crystal; symmetry; system; expt.; method; remark; result
orthorhombic SnMgO2; Aem2, no. 39; 2D sheet, 1 layer; -; rev-vdW-DF2; -; "mean distance to the nearest neighbour 2.066 Å; height between the outermost atoms 7.051 Å; lattice constant a 4.534 Å; lattice constant b 4.536 Å"
rhombohedral Al5PAs4(11-20); R3m, no. 160; 4.0 Å film; -; PBE+D3; -; ionization energy 5.6 eV
tetragonal LiCu2VS4; P-42m, no. 111; -; -; BLYP; -; mean electron mass 3.39 m_e
AlSb; Cmc21; neutral Sb interstitial, under +0.5% of biaxial strain in the (11-20) plane, 32-atom cell; -; DFT (PBEsol); -; largest shift of a host atom 1.611 Å
monoclinic zirconia; -; -; volume = 11.72 Å³/atom (diffraction); DFT (PBEsol); -; volume 12 Å³/atom
hexagonal WMoSe4; P-6m2, no. 187; point defect Cl_Se (next to 3 Mo), under -1.6% of biaxial strain in the (0001) plane, 1 in 16; -; PBE+D3(BJ); -; "lattice constant a 3.227 Å; lattice constant c 12.80 Å; mean distance from the doped site to its 3 nearest neighbours 2.486 Å; change in volume per atom -0.270 %"
monoclinic Ta3W3C5; Cm, no. 8; -; -; optB88-vdW; -; energy of formation -0.3 eV/atom
monoclinic SbTaSe4; Cm, no. 8; 2D sheet, 1 layer; -; PET-OMat-S (machine-learned potential); doubtful: it includes the strain energy of another functional's geometry; energy of formation -0.4 eV/atom
monoclinic WMoSeTe3; P21/m, no. 11; -; -; r2SCAN+rVV10; -; energy of formation -0.3 eV/atom
Ge3Si4; Imm2; B substituting for Si (site 6 of 8), 1 in 16; -; DFT (PBEsol); -; calculated gap between filled and empty levels 0.000 eV
GaAlAsSb; Cm; (010) surface, 8.4 Å film; -; HSE06@PBE; -; calculated band gap 1.5 eV
AuMg; -; film with its surfaces parallel to the (110) planes, about 9 Å thick; -; DFT (PBEsol); -; work function 4.1 eV